Simulation summary

| crystal | space group | system | theory | remark | result | measured |
|---|---|---|---|---|---|---|
| Ca$_{3}$Mn$_{2}$O$_{5}$ | Immm | - | hybrid DFT (HSE06) | - | density of states within about 0.2 eV of the Fermi level 0.093 states/eV per atom; spin polarisation near the Fermi level 19.60 %; largest spin moment on one atom 3.225 μB | - |
| CaMg$_{5}$Bi$_{4}$ | P$\bar{3}$m1 | - | PET-OMAD-S (machine-learned potential) | without LO-TO splitting | top optical phonon 228 cm⁻¹ | - |
| VIn$_{2}$F$_{4}$ | I4/mmm | - | DFT (r2SCAN) | - | lowest optical phonon at the zone centre (negative if imaginary) -44.53 cm⁻¹ | - |
| Sc$_{5}$Ni$_{3}$ | P4/mmm | - | PET-OMat-S (machine-learned potential) | - | lowest optical phonon at the zone centre (negative if imaginary) 56.25 cm⁻¹ | - |
| Ga$_{5}$N$_{2}$As$_{3}$ | R3m | 9 GPa | MACE-MPA-0 (machine-learned potential) | - | volume 16.9 Å³ per atom | - |
| hafnium mononitride (HfN) | P6$_{3}$/mmc | - | DFT (LDA) | - | volume 11.2 Å³ per atom | HfN (Fm-3m): volume 11.53 Å³/atom (diffraction) |
| LaAg$_{4}$In | Cmmm | - | DFT-PBEsol | without LO-TO splitting | top optical phonon 206 cm⁻¹ | - |
| NbZn$_{2}$ | P6/mmm | - | HISS+SOC | - | density of states within about 0.2 eV of the Fermi level 0.234 states/eV per atom; mean Fermi velocity 5.549 10⁵ m/s | - |